Computed values

At the PBEsol level, CaCuPtGe2 [I-4m2] shows an elastic constant C33 of 160.2 GPa, an elastic constant C44 of 27.45 GPa, a Poisson's ratio (Hill average) of 0.368, a longitudinal speed of sound in a polycrystal of 4.057 km/s, a transverse speed of sound in a polycrystal of 1.854 km/s and an elastic Debye temperature of 238.2 K.
At the MS-PBEl level, triclinic ordered FeSbSe0.25S0.75 [P1] (remark: doubtful) shows a hole mass (harmonic mean over directions) of 0.982 m_e.
According to HSE06, Si replacing B (site 2 of 2) in monoclinic Ca4LuB3O10 [Cm] (1 in 6) (remark: doubtful: the cell isn't fully relaxed) has a substitution energy of 2.34 eV.
At the HSE06 level, tetragonal Rb2CuAuI6 [I4/mmm] shows a calculated band gap of 1.46 eV.
At the PBEsol level, cubic NbMo [Pm-3m] shows an elastic constant C44 of 68.09 GPa, a Poisson's ratio (Hill average) of 0.330, a longitudinal speed of sound in a polycrystal of 6.032 km/s, a transverse speed of sound in a polycrystal of 3.039 km/s and an elastic Debye temperature of 400.5 K. In experiments on Nb0.5Mo0.5 (alloy, bcc, Im-3m), the Debye temperature is 380 K (calorimetric).
According to LDA+SOC, the (001) surface of Hf2N [Pnnm] (4.8 Å film) (remark: doubtful: it includes the strain energy of another functional's geometry) has a surface energy of 2.65 J/m².
According to MACE-MPA-0+D3(BJ) (machine-learned potential), Ca replacing Sr (8-fold site) in orthorhombic Sr3Sn2O7 [Cmcm] (1 in 6) has a substitution energy of 0.03 eV.
According to SevenNet-l3i5 (machine-learned potential), a neutral Ni monovacancy (site 1 of 4) in trigonal Sc3Ni8In [P3m1] (36-atom cell, from the pure elements) has a formation energy of 1.53 eV.
At the PBEsol level, the (110) surface of Co2CuAl3 [P4/mmm] (6.0 Å film) shows a work function of 4.79 eV.
At the HSE06 level, a neutral Al-on-Ga antisite in GaAl3N4 [I-42m] (40-atom cell) shows a calculated widest gap near the Fermi level of 4.581 eV and a calculated gap between filled and empty levels of 4.581 eV. Experiment gives GaAl3N4 (alloy, P63mc) a band gap of 5.2 eV (film, doped, 295 K, photoluminescence).
At the BEEF-vdW level, tetragonal TaW6Mo [P4/mmm] shows a density of states within about 0.4 eV of the Fermi level of 0.422 states/eV per atom.
At the HSE12 level, Se replacing Te (site 2 of 3) in a sheet of ordered MoS0.5Te1.5 (1 in 18) (remark: doubtful) shows an electron affinity of 4.03 eV.
According to HSE06, Sn replacing Ti (site 2 of 3) in orthorhombic TiTaO4 [Cmm2] (1 in 6) (remark: doubtful: it includes the strain energy of another functional's geometry) has a substitution energy of 6.03 eV.
At the PBEsol level, a (10-10) slab of hexagonal Mg3Ir2RhGa3 [P-62m] (6.3 Å film) shows a work function of 4.31 eV.
At the r²SCAN level, a (110) slab of tetragonal Sr2AgGa [P4/mmm] (13.5 Å film) shows a mean distance to the nearest neighbour of 3.261 Å, a distance between the film's outermost nuclei of 11.11 Å and a shortest distance between two atoms of 3.162 Å.
According to MACE-MPA-0 (machine-learned potential), a (001) slab of monoclinic NaSO2 [P2/c] (14.4 Å film) has a surface energy of 0.29 J/m².
At the r2SCAN+D3(BJ)-ATM level, a (100) slab of tetragonal ZrPd2Al5 [I4/mmm] (4.1 Å film) shows a surface energy of 1.90 J/m².
According to SCAN+rVV10, a (100) slab of tetragonal ZrMoN [P4/nmm] (8.0 Å film) has a work function of 3.41 eV.
According to SCAN+rVV10, Ga replacing Si in orthorhombic FeCoSi [Pnma] (12.5% Ga) has a density of states within about 0.4 eV of the Fermi level of 0.645 states/eV per atom, a spin polarisation near the Fermi level of -43.14 %, a net spin moment of the cell of 24.31 μB and a largest spin moment on one atom of 2.565 μB.
At the HSE06 level, orthorhombic MgScTiS4 [Imma] shows a density of states within about 0.4 eV of the Fermi level of 0.003 states/eV per atom and a largest spin moment on one atom of 0.875 μB.
According to PBEsol, a (100) slab of monoclinic BaCuCoF6 [C2] (5.6 Å film) has an ionization energy of 5.49 eV.
According to HSE06, Bi replacing Pb in cubic Pb2AlNbO6 [Fm-3m] (1 in 8) has a calculated widest gap near the Fermi level of 2.200 eV, a calculated gap between filled and empty levels of 1.074 eV, a net spin moment of the cell of 1 μB and a largest spin moment on one atom of 0.481 μB.
At the PBEsol level, a neutral Ru monovacancy (next to 3 Hf and 5 Sc) in trigonal Sc2HfRu3 [P-3m1] (36-atom cell) shows a density of states within about 0.4 eV of the Fermi level of 0.647 states/eV per atom.
According to HSEsol, S replacing Te (site 5 of 6) in a sheet of Bi2SbGaTe6 (1 in 12) (remark: doubtful: the cells may differ in a second way, such as a distortion that only some of them made, so their differences needn't come from the stated change) has a calculated widest gap near the Fermi level of 0.892 eV.
According to PBEsol, the (100) surface of VPd5Au2 [I4/mmm] (7.9 Å film) has a density of states within about 0.2 eV of the Fermi level of 0.817 states/eV per atom, a spin polarisation near the Fermi level of 32.43 % and a largest spin moment on one atom of 0.661 μB.
According to PET-MAD-S 1.6 (machine-learned potential), CaAsSe3 [P1] has a shear modulus (Hill average) of 10.93 GPa, a Young's modulus (Hill average) of 28.19 GPa and a Poisson's ratio (Hill average) of 0.289.
According to r²SCAN, neutral interstitial Sr in orthorhombic Sr5Ag3 [Fmmm] (32-atom cell) has a density of states within about 0.4 eV of the Fermi level of 0.711 states/eV per atom.
At the PBEsol level, a (100) slab of tetragonal MgAg2Cu [I-4m2] (5.9 Å film) shows a density of states within about 0.2 eV of the Fermi level of 0.376 states/eV per atom.
At the PBEsol level, a (101) slab of tetragonal W3Cr2 [P4/mmm] (11.9 Å film) shows a calculated band gap of 0.00 eV.
According to LDA, a neutral C vacancy (site 3 of 3) in GeSi2C3 [Cm] (54-atom cell, from the pure elements) (remark: doubtful: it includes the strain energy of another functional's geometry) has a formation energy of 2.31 eV.
At the HSE12s level, the (110) surface of TiNi4 [I4/m] (15.9 Å film) (remark: doubtful: it includes the strain energy of another functional's geometry) shows a surface energy of 2.18 J/m².
According to HISS, a (101) slab of tetragonal NbRh5In4 [P4/mmm] (11.9 Å film) (remark: doubtful: it includes the strain energy of another functional's geometry) has a surface energy of 1.85 J/m².